SnB$_{2}$O$_{3}$F$_{2}$ [P3] by TASK => theoretical electronic band gap 6.2 eV [measured: SnB2O3F2 (P31m): band gap = 5.1 eV (powder, UV-vis reflectance)]
KMg$_{2}$Zn$_{2}$P$_{3}$ [R-3m] by DD-r2SCANH with spin-orbit coupling => theoretical electronic band gap 1.1 eV
Sc(H$_{2}$PO$_{2}$)$_{3}$ [R-3] by DFT-HSE06 => theoretical electronic band gap 7.2 eV
NaNbTeS [P63mc] by DFT-HSE06 => theoretical electronic band gap 0.8 eV